| compound | symmetry | system | functional | remark | result | lab value |
|---|---|---|---|---|---|---|
| Ni2PBr | P-6m2, no. 187 | - | SevenNet-0 (machine-learned potential) | - | cell volume per atom 15 A^3/atom | - |
| Mo6PbS8 | R-3 | +2.4% biaxial strain in the (0001) plane | GFN1-xTB (tight binding) | - | cell volume per atom 21 A^3/atom | unstrained Mo6PbS8 (R-3): volume 18.63 Å³/atom (diffraction) |
| CsInMoS4 | F-43m | - | DFT-PBEsol | - | calculated smallest direct gap 1.165 eV | - |
| CoPd | R-3m, no. 166 | - | DFT-PBE | - | lattice parameter a 2.680 Å; c-axis length 12.89 Å; ρ 10.28 g/cm^3; nearest-neighbor distance averaged over all atoms 2.647 Å; shortest Co–neighbor distance in the first coordination shell 2.647 Å; maximum first-shell Co–neighbour separation r_max 2.680 Å | - |
| InAuO | P4/mmm | - | DFT-PBEsol | - | frequency of the lowest Γ-point optical mode (negative values denote imaginary frequencies) -43.55 cm⁻¹ | - |
| Hf2ZrNbO8 | Pmm2, no. 25 | under biaxial strain of -1.5% in the (001) plane | DFT-PBE | - | maximum first-shell Nb–neighbour separation r_max 2.029 Å; perpendicular strain ε_⊥ along the (001) normal 0.779 % | - |
| SiO2 | P1, no. 1 | under biaxial strain of +1% in the (001) plane | HSE06@PBE | - | calculated electronic band gap 7.5 eV | unstrained SiO2 (quartz, P3121): band gap 9.0 eV (approximate) |
| ordered Hf0.5Zr0.5O2 | Pc, no. 7 | under biaxial strain of +1% in the (010) plane | GW (G0W0@PBE) | - | calculated smallest direct gap 5.440 eV | - |
| ordered Ga0.4Al0.6P0.2Sb0.8 | R3m, no. 160 | under biaxial strain of +2% in the (0001) plane | DFT-r2SCAN | - | calculated electronic band gap 0.3 eV | - |
| ZrTi2Zn2Sn2 | Fmmm, no. 69 | under biaxial strain of -1% in the (010) plane | DFT-PBE | - | maximum first-shell Ti–neighbour separation r_max 2.870 Å; perpendicular strain ε_⊥ along the (010) normal 0.453 % | - |
| HfZr2N3 | I4/mmm, no. 139 | - | DFT-PBE | - | cell volume per atom 12 A^3/atom | - |
| TiSi | Pm-3m, no. 221 | at a pressure of 1.5 GPa | WC | - | average DOS within approximately ±0.2 eV of the Fermi level 1.519 states/eV per atom; mean magnitude of the group velocity on the Fermi surface 2.613 10⁵ m/s | - |
| AgGa | R-3m, no. 166 | at the lattice parameters of AgAl | DFT-PBE | - | average DOS within approximately ±0.2 eV of the Fermi level 0.344 states/eV per atom | - |
| Ga2NAs | Cm, no. 8 | under biaxial strain of +1% in the (001) plane | DFT-r2SCAN | - | maximum first-shell Ga–neighbour separation r_max 2.391 Å; perpendicular strain ε_⊥ along the (001) normal -0.775 % | - |
| ilmenite KSbO3 | - | +4.5% shear, axes [0001] and [11-20] | HSE06+D3(BJ)-ATM | - | calculated smallest direct gap 4.391 eV | - |
| ordered GaTe0.5Se0.5 | - | freestanding sheet, +1.5% uniaxial strain along the shortest lattice vector | DFT-PBE | - | frequency of the lowest Γ-point optical mode (negative values denote imaginary frequencies) 47.79 cm⁻¹ | - |
| γ-InSe | - | - | r2SCAN+rVV10 | - | cell volume per atom 29 A^3/atom | - |
| Ga4N3P | Pmm2, no. 25 | - | GFN1-xTB (tight binding) | doubtful: it relaxed to a cell whose proportions differ from the given one's by over 8% | cell volume per atom 17 A^3/atom | - |
| InSb-I | - | - | MACE-MPA-0 (machine-learned potential) | - | Voigt–Reuss–Hill shear modulus 16.91 GPa; modulus of elasticity (Hill average) 44.48 GPa; c11 52.43 GPa; c12 34.07 GPa; c44 25.43 GPa; Poisson's ratio (Hill) 0.316 | shear modulus 24.2 GPa (zincblende, isotropic polycrystal average), Young's modulus 61.9 GPa (zincblende, isotropic polycrystal average), C11 67.2 GPa (ZnS type, single crystal, adiabatic), C12 36.7 GPa (ZnS type, single crystal, adiabatic), C44 30.19 GPa (single crystal, 298 K), Poisson's ratio 0.27 (sphalerite) |
| PbCr2GeO6 | P4mm | - | DFT (LDA) | doubtful: it includes the strain energy of another functional's geometry | ΔH_f -1.8 eV atom⁻¹ | - |
| NbVS5 | Pmn2_1, no. 31 | - | DFT-r2SCAN | doubtful: it relaxed to a cell whose proportions differ from the given one's by over 8% | direction-averaged hole mass m_h (harmonic mean) 1.129 m₀ | - |
| antifluorite Na2Se | - | under biaxial strain of +1% in the (110) plane | DFT (LDA) | - | cell volume per atom 25 A^3/atom | unstrained Na2Se (Fm-3m): volume 26.31 Å³/atom (diffraction) |
| InAl2B3N6 | Amm2 | - | DFT (LDA) | - | electron effective mass 0.50 m₀ | - |
| Ba3CaSb2O | P4/mmm, no. 123 | - | DFT-PBEsol | doubtful | average DOS within approximately ±0.2 eV of the Fermi level 0.158 states/eV per atom | - |
| ordered InGa0.5Al0.5O3 | P-6m2, no. 187 | - | DFT-PBE | - | total (electronic + ionic) dielectric constant 12 | - |
| FeCoCu | P3m1 | - | DFT-PBEsol | - | ρ 9.127 g/cm^3; nearest-neighbor distance averaged over all atoms 2.444 Å; lattice parameter a 2.465 Å; c-axis length 6.163 Å; avg. NN distance at the Cu site (12 neighbors) 2.499 Å | - |
| Pb3SnO | Pm-3m | - | DFT-PBEsol | - | bulk elastic modulus 62 GPa | - |
| LiInO2 | I4_1/amd, no. 141 | under biaxial strain of +2.4% in the (100) plane | DFT-PBEsol | without LO-TO splitting | highest-frequency Γ mode without LO–TO splitting 593 cm⁻¹ | - |
| CuNiAuZn | F-43m, no. 216 | - | PET-OMat-S (machine-learned potential) | - | frequency of the lowest Γ-point optical mode (negative values denote imaginary frequencies) 122.5 cm⁻¹ | - |
| RbGaF4 | I-4m2 | - | DFT (LDA) | - | cell volume per atom 16 A^3/atom | - |
| KSbO2 | R-3m, no. 166 | - | SevenNet-0 (machine-learned potential) | - | Voigt–Reuss–Hill shear modulus 28.73 GPa; modulus of elasticity (Hill average) 73.31 GPa; c11 103.8 GPa; c12 35.78 GPa; c13 29.62 GPa; c33 94.05 GPa | - |
| LiCuClBr | P3m1 | - | DFT-PBEsol | - | cell volume per atom 21 A^3/atom | - |